Calculated properties

Mo4B2C3 (P6_3/mmc) was studied in DFT-r2SCAN, where its volume per atom equals 10 Å3/atom.
Within DFT-PBE, CsCuZnTe2 (I-4m2) is found to have a volume per atom of 31 Å3/atom.
TiBaS3 (C222_1) was studied in DFT-HSE06, where its volume per atom equals 23 Å3/atom. When TiBaS3 (P63/mmc) is measured, the volume is 22.92 Å³/atom (diffraction).
Within DFT-r2SCAN, Al3LiP2S2 (P-4m2) is found to have a volume per atom of 20 Å3/atom.